Computed values

Mg2TiIr5B2 in P4/mbm
functional: r²SCAN
volume: 13 Å³ per atom

In4 Mg1 Se8 Sn1 in R3m
functional: r²SCAN+rVV10
volume: 27 Å³ per atom

Dy2 Ni3 Si5 in Ibam
functional: r²SCAN
volume: 15 Å³ per atom

Ni1 P1 Te1 in Pbcn
functional: r²SCAN+rVV10
volume: 19 Å³ per atom

Eu2 O4 Si1 in P21/c
functional: r²SCAN
volume: 14 Å³ per atom
measured: Eu2 O4 Si1 (Pnma): volume 14.10 Å³/atom (diffraction)

Ca4 Ge1 Pt3 in Pmm2
functional: r²SCAN
volume: 24 Å³ per atom

F2 Fr1 Li1 in C2/c
functional: r²SCAN
volume: 19 Å³ per atom

Nb1 Ta1 W1 in Cmcm
functional: r²SCAN
volume: 17 Å³ per atom

C10H16CaCuO10 in P-1
functional: r²SCAN+rVV10
volume: 9 Å³ per atom

Ag1 Ba4 Pt1 in C2/c
functional: r²SCAN+rVV10
volume: 47 Å³ per atom

Cl6 Cs1 Sb1 Sr1 in P312
functional: r²SCAN+rVV10
volume: 37 Å³ per atom

PuNi3-type ThFe3 in R-3m
functional: r²SCAN
volume: 16 Å³ per atom
measured: volume 16.27 Å³/atom (diffraction)